crystal & space group & system & method & remark & volume per atom [Å³/atom] & lab value \\
\hline
TiWO5 & Pmma & - & PET-OMat-S (machine-learned potential) & doubtful: it relaxed to a cell whose proportions differ from the given one's by over 8% & 11.9 & - \\
Ag$_{2}$PbAsI & #156 & - & SCAN & - & 27.6 & - \\
PtRhAl$_{4}$ & #123 & uniaxial strain ε = +1.5% along [100] & PET-MAD-S 1.6 (machine-learned potential) & - & 17.2 & - \\
CuPH$_{4}$ & #65 & - & rev-vdW-DF2 & - & 8.2 & - \\
Ge & P63/mmc & - & GGA-PBEsol & - & 18.4 & Ge (Fd-3m): volume 22.64 Å³/atom (298 K, diffraction) \\
BaSrZr2O6 & Pmm2 & - & r²SCAN & - & 14.6 & - \\
Y$_{2}$TaNbO$_{8}$ & #71 & - & r²SCAN & - & 13.3 & - \\
Gd$_{6}$Ir$_{6}$As$_{17}$ & #217 & - & PBE+U & - & 21.0 & - \\
trigonal Te & #152 & - & PBE+D3 & - & 33.4 & volume 34.00 Å³/atom (diffraction) \\
Ba$_{2}$Cu$_{3}$As$_{2}$O$_{2}$ & #139 & - & GGA-PBEsol & - & 17.7 & - \\
Rb3NbO8 & I-42m & - & GGA-PBEsol & - & 16.2 & - \\
CuInGeSe$_{4}$ & #82 & (001) plane strained biaxially by +1% & SevenNet-0+D3(BJ) (machine-learned potential) & - & 25.0 & - \\